Calculated properties

compound  symmetry  system  functional  remark  ω_max(Γ) [1/cm]  observed
tetragonal Cd₇STe₆  I4̄m2, tetragonal  -  PET-OMat-S (machine-learned potential)  without LO-TO splitting  218  -
monoclinic In₂BAl₅N₈  Cm, monoclinic  -  PET-OMAD-S (machine-learned potential)  without LO-TO splitting  859  -
orthorhombic BeHgZn₃Se₅  Imm2, orthorhombic  -  DFT (PBEsol)  without LO-TO splitting  492  -
monoclinic Pd₈Cu₃  C2/m, monoclinic  -  EAM (force field)  without LO-TO splitting  218  -
trigonal Sr₂In₆Pb  P3̄m1, trigonal  -  MACE-MPA-0 (machine-learned potential)  without LO-TO splitting  111  -
monoclinic SbCl₅  P2₁/c, monoclinic  -  r2SCAN+D3(BJ)  without LO-TO splitting  388  -
monoclinic La₄Cd₄SiGe₃  C2, monoclinic  -  PET-MAD-S 1.6 (machine-learned potential)  without LO-TO splitting  311  -
orthorhombic MoPtSi  Cmmm, orthorhombic  -  HSE06 hybrid DFT  without LO-TO splitting  334  -
tetragonal CdSb₂  I4₁22, tetragonal  -  DFT (PBEsol)  without LO-TO splitting  172  -
tetragonal Co₃CuAg₄  P4/mmm, tetragonal  -  SevenNet-0 (machine-learned potential)  without LO-TO splitting  185  -
triclinic C₉H₅F₃MoO₃  P1, triclinic  at 4 GPa  PET-OMat-S+D3(BJ) (machine-learned potential)  without LO-TO splitting  3250  C9H5F3MoO3 (P1) at ambient pressure: highest zone-centre phonon 3126 cm⁻¹ (ATR infrared spectroscopy)
orthorhombic ordered Sc₀.₆In₀.₄N  Immm, orthorhombic  under biaxial strain of -1.5% in the (100) plane  r2SCAN meta-GGA  without LO-TO splitting  623  -